Simulation summary

compound & space group & case & method & V/N [Å^3/atom] & observed \\
\hline
LiTa2O5 & Pnma & - & r²SCAN & 12.6 & - \\
MnO2 & P42nm & +3% biaxial strain in the (001) plane & PBE & 9.8 & unstrained MnO2 (P42/mnm): volume = 9.21 Å³/atom (diffraction) \\
SiGe & Iba2 & +3.6% biaxial strain in the (001) plane & MACE-MPA-0 (machine-learned potential) & 20.8 & - \\
V10Sn3Si3 & P-62m & -2.4% biaxial strain in the (10-10) plane & r²SCAN & 14.5 & - \\
Mg5SSe3Te & Imm2 & - & PBE & 27.5 & - \\
Na9Sn4 & Cmcm & +3% biaxial strain in the (001) plane & r²SCAN & 29.6 & unstrained Na9Sn4 (Cmcm): volume = 28.99 Å³/atom (diffraction) \\
C3Si & R3m & - & PBEsol & 8.1 & - \\
Nb & Im-3m & at 2 GPa & EAM (force field) & 17.9 & Nb (Im-3m) at ambient pressure: volume = 18.07 Å³/atom (diffraction) \\